compound, space group, system, method, remark, cell volume per atom [Å3/atom], measured
LuFeTe3, Pm-3m, -, GGA-PBE, -, 27, -
SrSnGe2, P4/mmm, external pressure of 0.5 GPa, PET-OMAD-S (machine-learned potential), -, 23, -
Co4N, Pm-3m, -, SevenNet-l3i5 (machine-learned potential), -, 10, -
Hf5CN4, R-3m, (0001) in-plane biaxial strain of -3.6%, PET-OMAD-S (machine-learned potential), -, 11, -
KLaTi2O6, P4/mmm, (001) in-plane biaxial strain of +2%, DFT-LDA, -, 12, -
ordered Si0.5Ge0.5, R3m, -, GGA-PBE, -, 22, -
Cd4S3Te, Amm2, +3% biaxial strain in the (010) plane, GGA-PBE, -, 29, -
InGaAl2N4, I-4, uniaxial [100] strain of -1.2%, r²SCAN+D3(BJ)-ATM, -, 12, -
Ba4SrZr5O15, Cmmm, (001) in-plane biaxial strain of +2.25%, rigid-ion Morse (force field), -, 15, -
CaMg2Bi2, P-3m1, -1% uniaxial strain along [1-100], GGA-PBEsol, -, 29, unstrained CaMg2Bi2 (P-3m1): volume = 29.76 Å³/atom (diffraction)
Sb2Se3, Pnma, uniaxial [001] strain of -1.5%, PBE+D3(BJ), -, 26, unstrained Sb2Se3 (Pnma): volume = 27.09 Å³/atom (diffraction)
zinc blende HgSe, -, (001) in-plane biaxial strain of +4.5%, GGA-PBE, -, 32, unstrained HgSe (F-43m): volume = 28.15 Å³/atom (diffraction)
IrNiGe, Pmn2_1, -, r²SCAN, -, 13, -
Eu3Ga2Al3, P63/mmc, -, PBE+U, -, 25, -
In, Pm-3m, -, GGA-PBE, doubtful, 29, In (I4/mmm): volume = 25.49 Å³/atom (diffraction)
Hf3TiO8, I-42m, -2.4% uniaxial strain along [110], r²SCAN, -, 11, -